According to PBE, LiZnF3 [Cmcm] has a formation energy of -2.5 eV per atom.
According to PET-OMAD-S (machine-learned potential), HfTiCSi [Pmn21] (+1.2% isotropic strain within the (001) plane) has an energy relative to the unstrained cell of 4.829 meV/atom and a mean in-plane stress, positive in tension of 4.791 GPa.
According to HSE06, rocksalt rubidium bromide [Fm-3m] has a theoretical smallest direct gap of 5.327 eV. Measurements on it find a band gap of 7.4 eV (rocksalt).
According to PBE, the tin rhenium selenide SnReSe4 [P2/m] (P = 0.5 GPa) has a magnetic moment of 0.0 μB per atom.
At the PET-OMat-S (machine-learned potential) level, calcite-type manganese carbonate (-1% isotropic strain within the (0001) plane) shows a volume of 11 Å³ per atom. When unstrained MnCO3 (R-3c) is measured, the volume is 10.29 Å³/atom (295 K, diffraction).
At the r2SCAN level, PbHfO3 [P4mm] shows an energy relative to the Pm-3m structure of -30.85 meV/atom.
According to PBEsol, chalcopyrite magnesium silicon nitride [I-42d] (+3% [110] uniaxial strain, lateral dimensions fixed) has an energy relative to the unstrained cell of 8.869 meV/atom and a uniaxial stress, positive in tension of 8.939 GPa.
According to SCAN, δ-hafnium nitride (+1.5% isotropic strain within the (001) plane) has a density of states within about 0.2 eV of the Fermi level of 0.295 states/eV per atom, a mean Fermi velocity of 11.06 10⁵ m/s, an energy relative to the unstrained cell of 11.66 meV/atom and a mean in-plane stress, positive in tension of 9.984 GPa.
At the PET-MAD-S 1.6 (machine-learned potential) level, Zr2Mo2C3Si [P63mc] shows a volume of 13 Å³ per atom.
According to MACE-MPA-0+D3(BJ) (machine-learned potential), hexagonal YAlO3 [P63/mmc] (-0.8% uniaxial strain along [1-100]) has an energy relative to the unstrained cell of 0.357 meV/atom and a uniaxial stress, positive in tension of -1.208 GPa.
According to PBEsol, cubic Li3Bi [Fm-3m] (+2.4% biaxial strain in the (001) plane) has a volume of 19 Å³ per atom.
According to PBEsol, the lead zirconium hafnium oxide Pb2ZrHfO6 [P4mm] has a formation energy of -2.6 eV per atom.
At the PBEsol level, B2 InRh shows a density of states within about 0.2 eV of the Fermi level of 0.565 states/eV per atom and a mean Fermi velocity of 4.039 10⁵ m/s.
According to LDA, the Al-Cu compound Al2Cu [P-3m1] (-1% isotropic strain within the (0001) plane) has a density of states within about 0.2 eV of the Fermi level of 0.212 states/eV per atom, a mean Fermi velocity of 10.95 10⁵ m/s, an energy relative to the unstrained cell of 1.729 meV/atom and a mean in-plane stress, positive in tension of -2.035 GPa.
According to SCAN, zinc-blende GaN [F-43m] has an electron effective mass of 0.16 electron masses. As measured, it has an electron mass of 0.15 m_e (zincblende, band edge).
At the LAK level, a free-standing 2D crystal of silicon phosphide (in-plane εxx = εyy = +2%) shows a hole mass (harmonic mean over directions) of 1.355 m_e.